DFT results

When a (101)-oriented TaO$_{2}$ surface [P2$_{1}$/c, #14] is calculated with r2SCAN meta-GGA, the γ$_{surf}$ is 1.4 J m⁻².
We ran r2SCAN meta-GGA on the (21-30) surface of LaPd5 [P6/mmm] and found that its work function Φ is 3.9 eV.
When Y$_{4}$Rh$_{9}$Si$_{5}$ [R$\bar{3}$m, #166] is calculated with r2SCAN meta-GGA, the ΔH$_{f}$ is -1.1 eV/atom.
When BaSiP$_{2}$ [I$\bar{4}$2d, #122] is calculated with r2SCAN meta-GGA, the net magnetic moment μ is 0.0 μ_B/atom.
When Ba$_{4}$Nb$_{2}$O$_{9}$ [P$\bar{6}$2m, #189] is calculated with HSE06 hybrid DFT, the calculated band gap is 4.9 eV.
We ran DFT (PBEsol) on a dilute Co dopant in CuSi [Immm, #71] and found that its heat of solution of cobalt on the copper sublattice is -1.06 eV, its heat of solution of cobalt on the copper sublattice at the solubility limit is 0.68 eV and its misfit volume of substitutional cobalt on the copper sublattice is -3.9 Å³.
We ran r2SCAN meta-GGA on KNd$_{2}$NbO$_{6}$ [C2/m, #12] (remark: 4f moments left out) and found that its net magnetic moment μ is 0.0 μ_B/atom.
We ran HSE06 hybrid DFT on Zn4MnS5 [P3m1] and found that its calculated band gap is 3.1 eV.
We ran r²SCAN+rVV10 on a (011)-oriented alpha-Sr$_{2}$P$_{2}$O$_{7}$ surface and found that its IP is 5.4 eV.
When SmNbN2 [Pnma] is calculated with r2SCAN meta-GGA, the B$_{0}$ is 222 GPa.
When SrCd$_{2}$P$_{2}$ [P$\bar{3}$m1, #164] is calculated with HSE06 hybrid DFT, the calculated band gap is 1.5 eV. Experimentally, SrCd2P2 (P-3m1) has a band gap of 1.29 eV (a direct gap, at 298 K, by photoluminescence, on a powder).
When the (132) surface of Zr3AsO [Cmcm] is calculated with r2SCAN meta-GGA, the γ$_{surf}$ is 1.5 J m⁻².
When La$_{3}$Au$_{3}$Bi$_{4}$ [I$\bar{4}$3d, #220] is calculated with HSE06 hybrid DFT, the calculated minimum direct band gap is 0.77 eV and the calculated band gap including spin-orbit coupling is 0.46 eV.
When a vacancy on the O sublattice in Mg$_{2}$ZnO$_{3}$ [Cmc2$_{1}$, #36] is calculated with r²SCAN, against HSE06's band edges, the donor ionization energy is 2.02 eV and the depth of the defect's deepest level from the nearer band edge is 2.12 eV.
We ran r²SCAN, for its lowest face on ScNiGa [C2/m, #12] and found that its surface energy is 1.22 J m⁻² and its work function Φ is 3.45 eV.
We ran r2SCAN meta-GGA on MnCoGe$_{4}$ [I4/m, #87] and found that its ρ is 7.40 g/cm^3, its energy relative to the most stable decomposition products is 163 meV/atom, its cohesive energy (E$_{coh}$) is 3.87 eV/atom and its DOS at the Fermi level is 0.23 per eV per atom.